{"formula": "MgHfPd2", "sg": "Fm-3m", "xc": "DFT (r2SCAN)", "volume [Å³ per atom]": 17.0}
{"formula": "ordered In0.2Ga0.2Al0.6P", "sg": "R3m", "case": "(0001) biaxial strain, ε = +3.6%", "xc": "DFT (r2SCAN)", "volume [Å³ per atom]": 22.6}
{"formula": "CuPt7", "sg": "Fm-3m", "case": "at 10 gigapascals", "xc": "EAM (force field)", "volume [Å³ per atom]": 14.0, "measured": "CuPt7 (Fm-3m) at ambient pressure: volume = 14.77 Å³/atom (diffraction)"}
{"formula": "Ga8RuU2", "sg": "P4/mmm", "xc": "DFT (LDA)", "remark": "not the ground state; doubtful", "volume [Å³ per atom]": 17.3, "measured": "volume = 18.53 Å³/atom (diffraction)"}
{"formula": "HgK4P2", "sg": "R-3m", "case": "(11-20) biaxial strain, ε = -0.5%", "xc": "DFT-PBEsol", "volume [Å³ per atom]": 34.7, "measured": "unstrained HgK4P2 (R-3m): volume = 35.78 Å³/atom (diffraction)"}
{"formula": "Lu3AlO6", "sg": "Cmc21", "xc": "hybrid DFT (HSE06)", "volume [Å³ per atom]": 12.5}
{"formula": "Ta6C3N", "sg": "R3", "xc": "DFT-PBEsol", "volume [Å³ per atom]": 12.5}
{"formula": "Al3RhMg2", "sg": "R-3m", "case": "at 10 gigapascals", "xc": "PET-MAD-S 1.6 (machine-learned potential)", "volume [Å³ per atom]": 15.1}
{"formula": "ordered Mg0.2Hg0.8S", "sg": "P3m1", "case": "-2% [1-100] uniaxial strain", "xc": "MACE-MPA-0 (machine-learned potential)", "volume [Å³ per atom]": 26.1}
{"formula": "SnCaSr2O", "sg": "P4/mmm", "xc": "SOGGA11-X", "volume [Å³ per atom]": 25.8}
{"formula": "ZrS", "sg": "P4/nmm", "case": "-2% uniaxial strain along [100]", "xc": "DFT (r2SCAN)", "volume [Å³ per atom]": 18.0, "measured": "unstrained ZrS (P4/nmm): volume = 19.88 Å³/atom (diffraction)"}
{"formula": "Mo2Ti2CN", "sg": "Imm2", "case": "(100) biaxial strain, ε = -3%", "xc": "DFT-PBEsol", "volume [Å³ per atom]": 11.9}
{"formula": "Mg4BeSe5", "sg": "I-4", "xc": "hybrid DFT (HSE06)", "volume [Å³ per atom]": 24.1}
{"formula": "Sb2SSe2", "sg": "P-3m1", "xc": "r2SCAN+rVV10", "volume [Å³ per atom]": 26.6}
{"formula": "A15 PdV3", "xc": "r2SCAN+D3(BJ)+SOC", "volume [Å³ per atom]": 13.4, "measured": "volume = 13.96 Å³/atom (diffraction)"}
{"formula": "Mg5Se4Te", "sg": "I4/m", "xc": "DFT (r2SCAN)", "volume [Å³ per atom]": 21.6}
{"formula": "Ni4V3Ta", "sg": "Pmm2", "xc": "MS0", "volume [Å³ per atom]": 12.3}
{"formula": "chalcopyrite CdGeAs2", "sg": "I-42d", "xc": "DFT-PBEsol", "volume [Å³ per atom]": 25.1}
{"formula": "cubic ScN", "xc": "vdW-DF", "volume [Å³ per atom]": 11.8, "measured": "volume = 11.46 Å³/atom (diffraction)"}
{"formula": "PtCo2Fe9", "sg": "P4/mmm", "xc": "EAM (force field)", "volume [Å³ per atom]": 11.5}
{"formula": "RhRuZrMg", "sg": "P-42m", "xc": "DFT (r2SCAN)", "volume [Å³ per atom]": 16.1}
{"formula": "InSiO3", "sg": "P-31m", "case": "-2% uniaxial strain along [1-100]", "xc": "hybrid DFT (HSE06)", "volume [Å³ per atom]": 13.4}
{"formula": "La4CuAg2In", "sg": "R-3m", "xc": "PET-MAD-S 1.6 (machine-learned potential)", "volume [Å³ per atom]": 27.1}
{"formula": "TaCu3S3Te", "sg": "R3m", "case": "-1% [1-100] uniaxial strain", "xc": "DFT-PBEsol", "volume [Å³ per atom]": 21.2}
{"formula": "Fe3MnY2Ge4", "sg": "C222", "xc": "MACE-MPA-0 (machine-learned potential)", "volume [Å³ per atom]": 16.3}
{"formula": "Fe3CoAl4", "sg": "P4/mmm", "case": "at 8 GPa", "xc": "EAM (force field)", "volume [Å³ per atom]": 12.6}
{"formula": "W5Ti4Ta", "sg": "P4/mmm", "xc": "DFT-PBEsol", "volume [Å³ per atom]": 15.7}
{"formula": "ordered ZrIrSi0.75Ge0.25", "sg": "Pm", "case": "-1.5% [100] uniaxial strain", "xc": "HISS", "volume [Å³ per atom]": 15.8}
{"formula": "GaWF6", "sg": "F-43m", "xc": "PET-MAD-S 1.6 (machine-learned potential)", "volume [Å³ per atom]": 18.6}
{"formula": "ordered Na1.5Rb0.5KBi", "sg": "P3m1", "xc": "PET-MAD-S 1.6 (machine-learned potential)", "volume [Å³ per atom]": 39.6}
{"formula": "Pb2GeMgTe4", "sg": "Cmmm", "case": "at 6 gigapascals", "xc": "DFT (r2SCAN)", "volume [Å³ per atom]": 28.1}
{"formula": "UNi2", "sg": "Cmcm", "xc": "DFT-PBEsol", "volume [Å³ per atom]": 14.7, "measured": "UNi2 (P63/mmc): volume = 14.69 Å³/atom (diffraction)"}